{"compound": "tetragonal Al5 Cu3 Pt2", "space_group": "P4/mmm", "system": "+3.6% [110] uniaxial strain, lateral dimensions fixed", "method": "MACE-MPA-0 (machine-learned potential)", "ΔE vs. the undeformed cell [meV per atom]": 8.730, "uniaxial stress σ (positive in tension) [GPa]": 5.227}
{"compound": "ZrAgF6", "space_group": "Fm-3m", "method": "SevenNet-l3i5 (machine-learned potential)", "G_VRH [GPa]": 3.03, "Young's modulus (Voigt–Reuss–Hill average) [GPa]": 8.98, "elastic stiffness c11 [GPa]": 78.79, "elastic stiffness c12 [GPa]": 76.39, "elastic stiffness c44 [GPa]": 5.53, "Hill-averaged Poisson ratio": 0.481}
{"compound": "hexagonal Au5 Ba1", "space_group": "P6/mmm", "method": "HSE", "theoretical band gap [eV]": 0.00, "measured": "band gap = 0 eV (a metal, no gap)"}
{"compound": "monoclinic Cu2 Fe1 Pd8", "space_group": "C2/m", "method": "HSE", "magnetic moment [μB per atom]": 0.53}
{"compound": "ZrZn2Sb", "space_group": "I-4m2", "method": "GGA-PBEsol", "frequency of the lowest Γ-point optical mode (negative values denote imaginary frequencies) [1/cm]": 81.67}
{"compound": "monoclinic strontium aluminate", "system": "(100)-plane biaxial strain: -1.5%", "method": "GGA-PBEsol", "volume [Å³ per atom]": 13.4, "measured": "unstrained SrAl2O4 (P21): volume = 13.71 Å³/atom (diffraction)"}
{"compound": "triclinic Hf2 Pd1 S6", "space_group": "P-1", "method": "SCAN0", "theoretical band gap [eV]": 2.44}
{"compound": "triclinic C10H8Br2F2N2Pd", "space_group": "P-1", "system": "0.5 GPa", "method": "LDA", "remark": "doubtful", "mh* (harmonic average over directions) [mₑ]": 2.704}
{"compound": "Y3PBi2", "space_group": "P-3m1", "method": "HSE", "density of states within about 0.2 eV of the Fermi energy [states/eV per atom]": 0.131}
{"compound": "monoclinic Al4 S3 Se1", "space_group": "Cm", "method": "LDA", "remark": "doubtful", "CBM effective mass [mₑ]": 0.43}
{"compound": "cubic Lu3 Si1", "space_group": "Pm-3m", "method": "HSE12", "theoretical band gap [eV]": 0.00}
{"compound": "hexagonal Co1 Fe6 Pt1", "space_group": "P-6m2", "method": "PBEsol+DMFT", "remark": "not the ground state", "largest long-lived d-shell local moment in the paramagnetic state [μB]": 2.043, "instantaneous d-shell moment (maximum over sites) [μB]": 2.530}
{"compound": "rhombohedral Ba1 Cu2 Ni1", "space_group": "R3m", "system": "(0001)-plane biaxial strain: -2%", "method": "HSE", "density of states within about 0.2 eV of the Fermi energy [states/eV per atom]": 0.382, "Fermi-surface average of vF [10⁵ m/s]": 6.635}
{"compound": "tetragonal Al1 Mg8", "space_group": "I4/mmm", "method": "r²SCAN", "bulk modulus B0 [GPa]": 43}
{"compound": "orthorhombic Be2 Cd3 Te5", "space_group": "Imm2", "method": "GGA-PBEsol", "bulk modulus B0 [GPa]": 48}
{"compound": "hexagonal palladium silicide", "system": "(10-10)-plane biaxial strain: -1%", "method": "mBEEF", "density of states within about 0.2 eV of the Fermi energy [states/eV per atom]": 0.197}
{"compound": "orthorhombic Co2 Ge2 Pd1 Pt1", "space_group": "Amm2", "system": "1.5 GPa", "method": "r²SCAN", "volume [Å³ per atom]": 13.8}
{"compound": "Pb2Sn3HgTe6", "space_group": "C2/m", "system": "-2.4% uniaxial strain along [010]", "method": "r²SCAN", "remark": "doubtful", "ΔE vs. the undeformed cell [meV per atom]": 3.057}
{"compound": "orthorhombic Ru1 V1", "space_group": "Imma", "method": "GGA-PBEsol", "volume [Å³ per atom]": 13.1, "measured": "Ru1 V1 (Pm-3m): volume = 13.50 Å³/atom (diffraction)"}
{"compound": "cubic Ag1 Ti1 Zn2", "space_group": "Fm-3m", "method": "GGA-PBEsol", "density of states within about 0.2 eV of the Fermi energy [states/eV per atom]": 0.611, "Fermi-surface average of vF [10⁵ m/s]": 3.411, "G_VRH [GPa]": 48.63, "Young's modulus (Voigt–Reuss–Hill average) [GPa]": 128.8, "elastic stiffness c11 [GPa]": 151.8, "elastic stiffness c12 [GPa]": 108.1}
{"compound": "tetragonal Co2 K1 S2", "space_group": "I4/mmm", "method": "PBEsol+SOC", "theoretical band gap [eV]": 0.00}
{"compound": "C6H15N3O7", "space_group": "P21", "method": "HSE06+D3(BJ)", "theoretical min. direct gap [eV]": 5.853}
{"compound": "tetragonal Cu1 Mg1 Ru1 Ta1", "space_group": "P4222", "method": "r²SCAN", "density of states within about 0.4 eV of the Fermi energy [states/eV per atom]": 0.563, "relative energy E_rel (reference: F-43m ordering) [meV per atom]": -40.43}
{"compound": "orthorhombic Ag2 I4 Mg1", "space_group": "Cmmm", "method": "GGA-PBEsol", "heat of formation [eV per atom]": -0.73}
{"compound": "monoclinic dicesium pentasulfide", "space_group": "C2/m", "method": "GGA-PBEsol", "θD from the mean sound velocity [K]": 179.8}
{"compound": "hexagonal Se1 Te1 Zr2", "space_group": "P-6m2", "method": "SevenNet-l3i5 (machine-learned potential)", "heat of formation [eV per atom]": -1.05}
{"compound": "BeNa2SiTeSe3", "space_group": "P1", "method": "PET-MAD-S 1.6 (machine-learned potential)", "G_VRH [GPa]": 14.02, "Young's modulus (Voigt–Reuss–Hill average) [GPa]": 36.69, "Hill-averaged Poisson ratio": 0.309, "longitudinal sound speed in the polycrystalline material [km/s]": 3.690, "polycrystalline shear wave velocity [km/s]": 1.941, "θD from the mean sound velocity [K]": 221.1}
{"compound": "orthorhombic Al1 Cu2 Ga5 La2", "space_group": "Amm2", "system": "-1.2% strain applied along the [001] axis", "method": "r²SCAN", "unit-cell parameter a [angstrom]": 6.103, "cell length b [angstrom]": 6.094, "unit cell dimension c [angstrom]": 10.27, "theoretical density [g/cc]": 6.790, "average distance from each atom to its closest neighbor [angstrom]": 2.583, "shortest center-to-vertex distance in the Al coordination polyhedron [angstrom]": 2.407}
{"compound": "RhCo3O", "space_group": "Pm-3m", "method": "GGA-PBEsol", "bulk modulus B0 [GPa]": 226}
{"compound": "hexagonal scandium arsenide", "space_group": "P63/mmc", "method": "HSE", "volume [Å³ per atom]": 21.1, "measured": "ScAs (Fm-3m): volume = 20.39 Å³/atom (diffraction)"}
{"compound": "trigonal Hf3 Se7 Te1 V1", "space_group": "P3m1", "method": "optB88-vdW", "remark": "doubtful: it includes the strain energy of another functional's geometry", "heat of formation [eV per atom]": -1.20}
{"compound": "In2PSb", "space_group": "P-4m2", "method": "vdW-DF3-opt2", "volume [Å³ per atom]": 24.5}